Computed values

- rock-salt titanium carbide (Fm-3m, No. 225): PET-MAD-S 1.6 (machine-learned potential) bulk modulus 247 GPa; vs observed: bulk modulus = 240 GPa
- BeSnS2 (Cm, No. 8): MACE-MPA-0+D3(BJ) (machine-learned potential) lowest optical phonon at the zone centre (negative if imaginary) 118.5 cm⁻¹
- As2S3 (arsenic trisulfide) (C2/m, No. 12): r2SCAN+rVV10 (remark: doubtful) mean electron effective mass 0.34 m_e
- NiReSb (F-43m, No. 216): RPBE elastic constant C11 200.1 GPa, elastic constant C12 141.1 GPa, elastic constant C44 -20.39 GPa